Ti<sub>2</sub>Te<sub>3</sub> (P-31c, no. 163), keeping the Cr<sub>2</sub>Te<sub>3</sub> lattice / PBEsol / mean density of states in a window of roughly ±0.4 eV centred on E<sub>F</sub> 0.697 states/eV per atom
CdO (P3121), on the lattice of HgO / r2SCAN+rVV10 (remark: doubtful) / mean density of states in a window of roughly ±0.4 eV centred on E<sub>F</sub> 0.027 states/eV per atom
Zr2Mo2C3Si (P63mc) / r²SCAN / mean density of states in a window of roughly ±0.4 eV centred on E<sub>F</sub> 0.360 states/eV per atom
FeGe<sub>2</sub> (Fmmm, no. 69) / PBEsol / mean density of states in a window of roughly ±0.4 eV centred on E<sub>F</sub> 0.465 states/eV per atom / largest on-site spin moment 1.283 μ_B [expt.: FeGe2 (tetragonal Al2Cu type, I4/mcm): ordered moment 1.2 μB (for Fe)]